{"compound": "CoAg2Cu", "space_group": "Ama2", "system": "uniaxial strain ε = +2% along [010]", "method": "DFT-PBEsol", "density of states within about 0.2 eV of the Fermi level [states/eV per atom]": 0.746, "spin polarisation near the Fermi level [%]": -56.39, "largest spin moment on one atom [μB]": 1.576, "energy relative to the unstrained cell [meV/atom]": 1.488, "uniaxial stress, positive in tension [GPa]": 1.634}
{"compound": "HfSnS2Se2", "system": "2D form, at the lattice parameters of TiSnS2Se2", "method": "DFT-PBE", "work function [eV]": 6.02}
{"compound": "HfTaMo2", "space_group": "P4/mmm", "method": "PET-OMAD-S (machine-learned potential)", "elastic constant C44 [GPa]": 31.64, "Poisson's ratio (Hill average)": 0.396, "longitudinal speed of sound in a polycrystal [km/s]": 4.065, "transverse speed of sound in a polycrystal [km/s]": 1.685, "elastic Debye temperature [K]": 220.7}
{"compound": "ordered PbSe0.5Te0.5", "system": "2D form", "method": "rev-vdW-DF2", "mean distance to the nearest neighbour [Å]": 2.968, "height between the outermost atoms [Å]": 9.496, "lattice constant a [Å]": 4.477, "lattice constant b [Å]": 4.548, "mean distance from the Pb site to its first shell of neighbours [Å]": 2.994}
{"compound": "CuPt-ordered Ga0.5Al0.5As", "space_group": "R3m", "system": "uniaxial strain ε = +0.75% along [0001]", "method": "DFT-r2SCAN", "volume [Å³ per atom]": 22.9}
{"compound": "RuNi2AgAl4", "space_group": "P4/mmm", "method": "DFT (LDA)", "volume [Å³ per atom]": 12.8}
{"compound": "ordered CuIn0.5Ga0.5O2", "space_group": "P2/m", "system": "under uniaxial strain of -3% in the [100] direction, other dimensions fixed", "method": "DFT (LDA)", "mean electron effective mass [electron masses]": 0.50}
{"compound": "Ti2NbVSi8", "space_group": "C222", "method": "rev-vdW-DF2", "formation energy [eV per atom]": -0.52}
{"compound": "TaSi3C4", "space_group": "P3m1", "method": "GFN1-xTB (tight binding)", "lowest optical phonon at the zone centre (negative if imaginary) [cm⁻¹]": 57.83}
{"compound": "GeSi3C4", "space_group": "Pmm2", "method": "DFT (LDA)", "volume [Å³ per atom]": 10.8}
{"compound": "ordered W0.5Mo0.5Se2", "space_group": "P-6m2", "experimental value": "W0.5Mo0.5Se2 (monolayer, P63/mmc): optical gap = 1.63 eV (monolayer, 12 K, photoluminescence)", "method": "GW (G0W0@PBE)", "remark": "doubtful", "computed band gap [eV]": 1.12}
{"compound": "PtPdTe4", "space_group": "P2/m", "system": "-1% equibiaxial strain in (001)", "method": "DFT-PBEsol", "longest distance from Pt to its first shell of neighbours [Å]": 2.689, "strain normal to the (001) plane [%]": 0.771}
{"compound": "YLuAl2O6", "space_group": "P-3m1", "method": "mBJ", "hole mass (harmonic mean over directions) [m_e]": 1.764}
{"compound": "Ca3Au8", "space_group": "Im-3m", "method": "DFT-r2SCAN", "lattice constant a [Å]": 9.949, "density [g/cm³]": 11.44, "mean distance to the nearest neighbour [Å]": 2.848}
{"compound": "Al5BN3P3", "space_group": "Cm", "system": "at a pressure of 3 GPa", "method": "DFT-r2SCAN", "lattice constant a [Å]": 12.37, "lattice constant b [Å]": 3.364, "lattice constant c [Å]": 8.181, "density [g/cm³]": 2.854, "mean distance to the nearest neighbour [Å]": 1.938}
{"compound": "Sc2InN3", "space_group": "C2/m", "system": "C2/m-ordered, unlike-pair fraction 44%", "method": "PET-OMat-S+D3(BJ) (machine-learned potential)", "formation energy [eV per atom]": -1.35}